Calculated properties

## tetragonal MnCoTiSi<sub>2</sub> (I-4m2)
HSE06 hybrid DFT results
magnetization M: 0.94 μB/atom

## GdMn5P3 (Cmcm)
PBE+U results
magnetization M: 0.22 μB/atom

## monoclinic BaVO<sub>3</sub> (P2<sub>1</sub>/m), lattice parameters set to SrVO<sub>3</sub> values
r2SCAN meta-GGA results
magnetization M: 0.20 μB/atom

## L12-ordered CoPt<sub>3</sub>
PBEsol+SOC results
magnetization M: 0.69 μB/atom
experimental value: saturation moment per atom 0.7 μB